monoclinic PbGeSe2 (No. 6), (010) facet by r²SCAN+rVV10 => surface energy σ 0.38 J/m2
monoclinic ordered Mg0.25Zn0.75O (No. 8) by Meep, on r²SCAN with the gap of HSE06 => metalens zone efficiency at 633 nm 20.1 %
cubic GaZn3Sc4 (No. 229) by DFT-r2SCAN => ΔE_f -0.49 eV/atom
triclinic Cu2CoAs2O8 (No. 2) by r²SCAN+U => max. atomic moment 2.54 μ_B, magnetisation μ_0M 0.00 T, lowest energy among non-FM spin configurations, referenced to FM -17 meV per magnetic atom
monoclinic NbMg2N3 (No. 15) by AMSET without the carriers' screening of phonons (r²SCAN's bands fitted to HSE06's, with spin-orbit coupling) => p-type carrier mobility at 600 K computed with AMSET 13 cm2/V·s, maximum p-type power factor at 600 K from AMSET 2.8 μW/(cm K²), p-type Seebeck coefficient S (10¹⁹ cm⁻³, 600 K, AMSET) 301 uV/K, p-type zT_max at 600 K for an assumed κ_lat 0.15, AMSET-calculated p-type mobility at 600 K along the axis with the second-highest mobility 13 cm2/V·s, inverse hole lifetime due to polar phonons in the impurity-free crystal at 600 K 182.6 per ps
rhombohedral Ta3Te2 (No. 155) by DFT-r2SCAN => magnetic moment 0.00 μB/atom
tetragonal Cu2La2CaO6 (No. 139) by r²SCAN+U => max. atomic moment 0.58 μ_B, magnetisation μ_0M 0.00 T, lowest energy among non-FM spin configurations, referenced to FM -182 meV per magnetic atom
alpha-aluminum trifluoride by DFT-r2SCAN => G 70 GPa, Young's modulus E 140 GPa
orthorhombic MnMgO4 (No. 63) by Boltzmann equation in r²SCAN+U (remark: without scattering by electrons or spins; metallic, and in good metals electrons carry most of the heat; the lattice part leaves out scattering by electrons, so may be too high) => κ_L,max/κ_L,min at 300 K from the r²SCAN+U phonon BTE 1.57, smallest principal value of the lattice thermal conductivity tensor at 300 K from the Boltzmann transport equation with r²SCAN+U 5.31 W/mK, average lattice thermal conductivity at 300 K (r2SCAN+U) 6.47 W/mK
SrLaAlO4 (Cmcm) by MPB, on r²SCAN with the gap of HSE06 => minimum center-to-center spacing of two waveguides at a wavelength of 450 nm 851 nm
monoclinic ordered Ga0.75Al0.25N (No. 6) by the Wannier-Mott model (on r²SCAN's masses and permittivity) (remark: by the Wannier-Mott model) => computed exciton binding energy E_b accounted for in the optical band gap 0.08 eV
CuIn2AsS2 (I-4m2) by DFT-r2SCAN => phonon mean-free-path at a normalised accumulated thermal conductivity of 0.5 at 300 K (Peierls–Boltzmann equation, r²SCAN) 113.6 nm, four-phonon contribution to the total scattering rate of heat-carrying phonons at 300 K (r2SCAN) 19.2 %
monoclinic vanadium(IV) oxide (No. 5) by DFT-HSE06 => ΔE_f -2.60 eV/atom [observed: V2O4 (P21/c): formation enthalpy = -344 kcal/mol, or -2.49 eV/atom (298 K)]
monoclinic InSbSe3 (No. 11) by strained cells' levels (r²SCAN, without spin-orbit coupling) => electron deformation potential 1.9 eV
alpha-quartz-type beryllium difluoride by rev-vdW-DF2 => V/N 11.1 Å³/atom [observed: volume = 11.21 Å³/atom (100 K, diffraction)]
tetragonal BeAs2 (No. 98) by r²SCAN+rVV10 => phononic thermal conductivity κ_ph parallel to the crystallographic a axis at 300 K from the BTE at the r2SCAN level 9.76 W/mK, phonon thermal conductivity along b at 300 K from r²SCAN Boltzmann transport calculations 9.76 W/mK, lattice thermal conductivity along [001] at 300 K obtained by solving the BTE with r2SCAN force constants 11.71 W/mK, phonon mean-free-path at a normalised accumulated thermal conductivity of 0.5 at 300 K (Peierls–Boltzmann equation, r²SCAN) 78.9 nm, isotope-pure κ_ph at T = 300 K, averaged over directions (BTE, r2SCAN) 10.41 W/mK, four-phonon scattering rate of heat-carrying phonons normalized to their total rate at 300 K (Boltzmann equation, r2SCAN functional) 5.3 %
orthorhombic Ni2LiO4 (No. 74) by r²SCANh (remark: the magnetic order is undecided) => max. atomic moment 0.87 μ_B, magnetisation μ_0M 0.18 T, lowest energy among non-FM spin configurations, referenced to FM 0.0 meV per magnetic atom
tetragonal Nb5Te2 (No. 139) by rev-vdW-DF2 => magnetic moment 0.00 μB/atom
orthorhombic Si2Se (No. 18) by HSE06+D3 => magnetic moment 0.00 μB/atom
rhombohedral Zr3O (No. 167), (01-12) facet by DFT-r2SCAN => surface energy σ 1.98 J/m2
triclinic AsTeSe2 (No. 1) by r²SCAN+rVV10, harmonic (remark: relaxed again to an a axis 9% shorter than its try's) => lowest zone-center optical phonon frequency from r2SCAN (imaginary modes shown as negative) 32 cm-1, maximum Γ-point phonon frequency ω_max (r²SCAN, no non-analytic term correction) 270 cm-1, r2SCAN frequency of the softest cell-doubling mode (imaginary shown as negative) -13 cm-1, max. imag. phonon freq. (r2SCAN, listed as negative, 0 if none) -13 cm-1, maximum phonon energy ħω_max (r²SCAN) 273 cm-1
tetragonal Ta2Ba3O7 (No. 139), (001) facet by DFT-r2SCAN => surface energy σ 0.44 J/m2
orthorhombic Co3Fe2Si (No. 65) by DFT-r2SCAN => magnetic moment 1.79 μB/atom
tetragonal Ir2YP (No. 141) by DFT-PBEsol => V/N 17.0 Å³/atom